Task: estimate the PBEsol result for tetragonal ZrGeO₄ [I4₁/a] (ε_biax = +3% in the (001) plane) (remark: without LO-TO splitting).
Answer: highest-frequency Γ mode without LO–TO splitting 720 cm-1
When unstrained ZrGeO4 (I41/a) is measured, the highest zone-centre phonon is 802 cm⁻¹ (powder, Raman spectroscopy).

Q: What does PBEsol give for Al2Si2AsP [Cm]?
A: The theoretical Vickers hardness (Hv, empirical model) is 7.128 GPa, the longitudinal sound speed in the polycrystalline material is 7.173 km/s, the vt (polycrystal) is 4.090 km/s and the ΘD (elastic) is 489.1 K.

Task: estimate the r²SCAN result for tetragonal Ni₂CuAl₄ [I4/mmm].
Answer: calculated energy band gap 0.00 eV

Task: estimate the revPBE0+SOC result for BeCuGaS3 [Cm] (on the lattice of BeCuGaSe3).
Answer: calculated energy band gap 2.60 eV

Q: What does LDA (VWN) give for tetragonal Sr₄AuGa [P4/mmm]?
A: The density of electronic states g(E) within roughly 0.2 eV on either side of the Fermi level is 0.911 states/eV per atom.

Task: estimate the SevenNet-l3i5 (machine-learned potential) result for orthorhombic HfZr₂Ta₃Mn₆ [Cmmm].
Answer: vt (polycrystal) 1.475 km/s and ΘD (elastic) 200.3 K

Q: What does PBEsol give for orthorhombic B₃As₂Sb [Imm2] (ε_biax = +2.4% in the (010) plane) (remark: without LO-TO splitting)?
A: The highest-frequency Γ mode without LO–TO splitting is 661 cm-1.

Q: What does PET-MAD-S 1.6 (machine-learned potential) give for tetragonal In₂Ga₃As₄Bi [I4̄m2]?
A: The ΔEf is -0.30 eV per atom.

Task: estimate the HSEsol result for orthorhombic Ta₂Nb₂Mo₃Pt [Pmmm].
Answer: density of electronic states g(E) within roughly 0.4 eV on either side of the Fermi level 0.463 states/eV per atom, G_Hill 107.4 GPa, VRH Young's modulus 283.2 GPa, highest phonon frequency at q = 0 for the cell used in the calculation 264.2 cm-1, Poisson's ratio (Voigt–Reuss–Hill average) 0.318 and longitudinal sound speed in the polycrystalline material 5.516 km/s

Q: What does HSE06 give for tetragonal In₆PAs₃Sb₂ [P4̄m2]?
A: The calculated lowest direct band-gap energy E_dir is 0.235 eV.

Task: estimate the PET-OMAD-S+D3(BJ) (machine-learned potential) result for trigonal Mg₂Ga₂S₅ [P3̄m1].
Answer: cell volume per atom 19.0 Å³ per atom

Q: What does PBEsol give for tetragonal AuIn₃P₂Te₂ [P4̄m2]?
A: The ΔEf is -0.16 eV per atom.